Simulation summary

## indium(III) oxide (space group C2/m), (100)-plane biaxial strain: +2%
r²SCAN results
V/N: 13.6 Å³/atom
expt.: unstrained In2O3 (R-3c): volume = 12.61 Å³/atom (diffraction)

## FeNiB8 (space group C2/m)
GGA-PBEsol results
V/N: 7.4 Å³/atom

## zinc-blende Si0.5Ge0.5 (space group F-43m)
optB88-vdW results
V/N: 22.2 Å³/atom

## rutile hafnia
revPBE results
V/N: 13.1 Å³/atom
expt.: HfO2 (P21/c): volume = 11.53 Å³/atom (diffraction)

## ordered In0.5Al0.5N (space group P3m1), (0001)-plane biaxial strain: +2%
PET-OMat-S (machine-learned potential) results
V/N: 13.6 Å³/atom

## ZrPtSe4 (space group P-3m1)
PBE+D3(BJ) results
V/N: 22.2 Å³/atom

## SnGeSe2 (space group R-3m), -1.2% biaxial strain in the (0001) plane
CHGNet 0.3.0 (machine-learned potential) results
V/N: 24.9 Å³/atom

## 21R-silicon carbide
PW91 results
V/N: 10.7 Å³/atom
expt.: SiC (P3m1): volume = 10.33 Å³/atom (diffraction)

## zinc-blende ZnTe, under uniaxial strain of -1.5% in the [110] direction
bond-order (force field) results
V/N: 27.3 Å³/atom
expt.: unstrained ZnTe (F-43m): volume = 28.22 Å³/atom (diffraction)

## ordered Ga0.75Al0.25N (space group P3m1)
PET-OMat-S (machine-learned potential) results
V/N: 11.5 Å³/atom

## BaMg2Bi2 (space group P-3m1)
PBE+D3(BJ) results
V/N: 33.4 Å³/atom
expt.: volume = 33.63 Å³/atom (diffraction)

## Ag3Cu2NiSn2 (space group Amm2)
GGA-PBEsol results
V/N: 15.9 Å³/atom